PET-OMat-S (machine-learned potential) gives CuAl2-type RhZr<sub>2</sub> a V/N of 20 Å3/atom.
DFT (PBE) predicts that SnRb<sub>4</sub>S<sub>4</sub> (P-43m) (in the Cs<sub>4</sub>SnS<sub>4</sub> lattice) has a softest optical mode frequency at q = 0 (negative if unstable) of 19.73 cm⁻¹.
SevenNet-l3i5 (machine-learned potential) predicts that PtPdNi2 (C2/m) (remark: without LO-TO splitting) has a highest Γ-point phonon frequency of 246 cm⁻¹.
DFT (PBE) predicts that CuCo<sub>3</sub> (C2/m) has a V/N of 11 Å3/atom.
DFT (LDA) predicts that AlAuTe<sub>2</sub> (P-6m2) (under 2 GPa) has a length of lattice vector a of 4.430 angstrom, a c-axis length of 19.40 angstrom, a ρ of 7.239 g cm⁻³, a mean nearest-neighbour distance of 2.635 angstrom and an Al-site bond distance averaged over the first neighbor shell of 2.669 angstrom.
DFT (PBE) predicts that Al<sub>3</sub>Ga<sub>3</sub>P<sub>2</sub>As<sub>4</sub> (P3m1) (shear strain of +2.25% between the [1-100] and [0001] directions) has a directional harmonic mean hole mass ⟨1/m<sub>h</sub>*⟩⁻¹ of 0.207 mₑ.
GFN1-xTB (tight binding) predicts that ordered Ge<sub>0.375</sub>Si<sub>0.625</sub> (P3m1) (shear strain of +1.8% between the [1-100] and [11-20] directions) (remark: doubtful: the gap is so narrow that the bands may be crossed or inverted) has a theoretical smallest valence-to-conduction band gap at the same k-point of 0.174 eV.
DFT (PBE) predicts that Zn<sub>6</sub>VTi (P4/mmm) ([110] axis strained uniaxially by +1%) has an avg. transverse strain ε<sub>T</sub> of -0.286 %.
DFT (PBEsol) predicts that ordered Ge<sub>0.25</sub>Si<sub>0.75</sub>O<sub>2</sub> (C2/m) (biaxially strained by +1% in the (100) plane) has a theoretical smallest valence-to-conduction band gap at the same k-point of 3.662 eV.
DFT (PBE) predicts that a two-dimensional structure of MoSnNb<sub>2</sub>S<sub>8</sub> (uniaxial ε = +3.2% along the shortest lattice translation) has a transverse in-plane strain ε<sub>trans</sub> of -1.270 %.
DFT (PBE) gives a two-dimensional structure of MoTe<sub>2</sub> a mean in-plane stiffness (2D Young's modulus) of 78.64 N/m.
DFT (PBE) gives WTaCN (P3m1) an E<sub>f</sub> of -0.1 eV/atom.
DFT (r2SCAN) gives InAl3N4 (P3m1) (on the lattice of InGa3N4) a softest optical mode frequency at q = 0 (negative if unstable) of 102.6 cm⁻¹.
DFT (r2SCAN) gives hexagonal FeYO<sub>3</sub> (P6<sub>3</sub>/mmc) (ISPIN = 1) a theoretical band-gap energy of 0.0 eV. Measurements on FeYO3 (Pnma) find a band gap of 2.6 eV.
DFT (PBE) gives TaInBa<sub>2</sub>O<sub>6</sub> (P4/mmm) an average electron effective mass of 0.45 mₑ.
RPBE predicts that ZnCd<sub>5</sub>SSe<sub>5</sub> (Pm) ([010] axis strained uniaxially by +2.4%) has a V/N of 29 Å3/atom.
DFT (PBEsol) predicts that Cu4InGa3O8 (P-3m1) has a length of lattice vector a of 3.050 angstrom, a c-axis length of 22.96 angstrom, a ρ of 6.340 g cm⁻³, a mean nearest-neighbour distance of 1.887 angstrom, a shortest O–X distance (X in the first shell) of 1.830 angstrom and a longest O bond length in the first coordination shell of 2.016 angstrom.
GFN1-xTB (tight binding) gives altaite (PbTe) ([001] axis strained uniaxially by -1.2%) a V/N of 30 Å3/atom. Experiment gives unstrained PbTe (Fm-3m) a volume of 29.18 Å³/atom (diffraction).
DFT (r2SCAN) gives InSc<sub>2</sub>N<sub>3</sub> (P-3m1) a length of lattice vector a of 3.232 angstrom, a c-axis length of 7.820 angstrom, a ρ of 5.791 g cm⁻³, a mean nearest-neighbour distance of 2.260 angstrom, a shortest Sc–X distance (X in the first shell) of 2.244 angstrom and a longest Sc bond length in the first coordination shell of 2.272 angstrom.
DFT (PBEsol) predicts that CuAg<sub>2</sub>Br<sub>3</sub> (P-3m1) has a V/N of 21 Å3/atom.
DFT (PBE) predicts that Ga<sub>2</sub>NiRh<sub>6</sub>Mn<sub>6</sub> (Fd-3m) has a V/N of 14 Å3/atom.
DFT (PBE) predicts that SnCdO<sub>3</sub> (Cm) has an E<sub>f</sub> of -1.2 eV/atom.
DFT (PBEsol) gives AlGaIn2O6 (P-6m2) (remark: doubtful) a directional harmonic mean hole mass ⟨1/m<sub>h</sub>*⟩⁻¹ of 1.758 mₑ.
SevenNet-0 (machine-learned potential) predicts that Pb3HfNb2O9 (Cmmm) has a V/N of 14 Å3/atom.